First-principles data

CH<sub>7</sub>N<sub>7</sub>O<sub>4</sub> (space group Pc, monoclinic), -2% (001) biaxial strain | HISS | calculated min. direct gap: 4.341 eV
Pb<sub>7</sub>SnS<sub>6</sub>Se<sub>2</sub> (space group P2/m, monoclinic), +1.5% (100) biaxial strain | r²SCAN | calculated min. direct gap: 0.369 eV
CdZnSSe (space group P6<sub>3</sub>mc, hexagonal), same cell size and shape as MgZnSSe | Hartree-Fock | calculated min. direct gap: 8.954 eV; vs measured: Cd0.5Zn0.5S0.5Se0.5 (wurtzite, P63mc): band gap = 2.43 eV (film, 300 K, optical transmission)
GeBi<sub>4</sub>Se<sub>7</sub> (space group P-3m1, trigonal) | HSE06 | calculated min. direct gap: 0.853 eV
BaLa2O4 (space group Fd-3m) | r²SCAN | calculated min. direct gap: 3.962 eV
La<sub>4</sub>PtO<sub>8</sub> (space group Cmmm, orthorhombic) | GW (G₀W₀@r2SCAN) | calculated min. direct gap: 3.368 eV
Fr3HI2 (space group P-3m1) | HSE06 | calculated min. direct gap: 3.753 eV | polycrystalline shear modulus in the Voigt-Reuss-Hill approximation: 3.60 GPa | Hill-averaged Young's modulus: 9.34 GPa | elastic stiffness c11: 10.59 GPa | elastic stiffness c12: 5.75 GPa | elastic stiffness c13: 6.00 GPa
Bi<sub>2</sub>S<sub>2</sub>Te (space group R3m, rhombohedral) | HSE06+D3(BJ) | calculated min. direct gap: 0.949 eV
hafnium disulfide (HfS<sub>2</sub>), freestanding sheet | HSE06@PBE | calculated min. direct gap: 3.180 eV
Zn4Sn3SiP8 (space group C2), +2.4% biaxial strain in the (001) plane, other dimensions held | HSE12s | calculated min. direct gap: 1.759 eV
Y2ScInN4 (space group Pmm2) | PBEsol | calculated min. direct gap: 0.742 eV
TiGeO<sub>4</sub> (space group C2/m, monoclinic) | HSE06 | calculated min. direct gap: 4.779 eV | median photon energy of the optical transitions: 8.955 eV
Pb<sub>5</sub>Sn<sub>2</sub>Se<sub>7</sub> (space group Immm, orthorhombic), ordered Immm structure with 43% unlike-atom pairs | BLYP | calculated min. direct gap: 0.227 eV
Y<sub>3</sub>AlTe<sub>6</sub> (space group R-3, rhombohedral) | GW (G₀W₀@HSE06) | calculated min. direct gap: 2.099 eV
Pb<sub>2</sub>LaTaO<sub>6</sub> (space group R-3, rhombohedral) | LDA | calculated min. direct gap: 2.756 eV
Cu<sub>3</sub>Sc<sub>3</sub>SiSe<sub>8</sub> (space group P-4, tetragonal) | LC-ωPBE | calculated min. direct gap: 7.734 eV
Cs<sub>2</sub>In<sub>3</sub>I<sub>2</sub>Br<sub>3</sub> (space group C2/m, monoclinic) | r²SCAN | calculated min. direct gap: 2.339 eV
ordered CdS<sub>0.8</sub>Se<sub>0.2</sub> (space group I4/m, tetragonal) | HSE03 | calculated min. direct gap: 1.131 eV | median photon energy of the optical transitions: 5.155 eV
cesium hexafluoroaurate (CsAuF<sub>6</sub>) (space group R-3, rhombohedral) | RS-DDH | calculated min. direct gap: 7.310 eV
Sc4In3N7 (space group I4/mmm), at 6 GPa | HSE06 | calculated min. direct gap: 1.643 eV | median photon energy of the optical transitions: 6.537 eV
C14H14I6Sn (space group Cc), at 3 GPa | LDA | calculated min. direct gap: 0.358 eV
Cd2La3YO8 (space group Amm2) | HSE06 | calculated min. direct gap: 2.036 eV | median photon energy of the optical transitions: 8.516 eV
C<sub>26</sub>H<sub>17</sub>F<sub>2</sub>NO<sub>4</sub> (space group P-1, triclinic), at 4 GPa | HISS | calculated min. direct gap: 3.808 eV
Rb<sub>2</sub>Ag<sub>2</sub>HfO<sub>4</sub> (space group C222, orthorhombic) | HSE06 | calculated min. direct gap: 2.776 eV | hole effective mass (harmonic mean over directions): 1.417 m_0
Mn4Si7 (space group P-4c2), +0.8% uniaxial strain along [001] | AM05 | calculated min. direct gap: 0.782 eV; vs measured: Mn4Si7 (P-4c2): smallest direct gap = 0.9 eV (film, optical absorption)
Cd<sub>4</sub>Zn<sub>4</sub>Se<sub>7</sub>Te (space group Pmm2, orthorhombic), [001], [100] shear strain component = +3% | GW (G₀W₀@HSE06) | calculated min. direct gap: 1.759 eV
PbGeAs2 (space group I-42d), at 1 GPa | PBE0 (remark: doubtful: the run may have ended in a false, metastable or unconverged electronic or spin state) | calculated min. direct gap: 0.273 eV
Ca<sub>4</sub>N<sub>2</sub>HCl (space group R-3m, rhombohedral) | HSE06 | calculated min. direct gap: 3.227 eV
yttrium heptatantalate (YTa<sub>7</sub>O<sub>19</sub>) (space group P-6c2, hexagonal), ε<sub>biax</sub> = +1.5% in the (0001) plane, all other strains zero | CAM-B3LYP | calculated min. direct gap: 7.833 eV
Na<sub>4</sub>ZnP<sub>2</sub> (space group R-3m, rhombohedral) | HSE12 | calculated min. direct gap: 1.976 eV
C<sub>8</sub>H<sub>8</sub>N<sub>2</sub>O<sub>2</sub> (space group C2/c, monoclinic), at 3 GPa | HISS | calculated min. direct gap: 3.753 eV
LiHfRhGe (space group F-43m, cubic) | TASK | calculated min. direct gap: 2.391 eV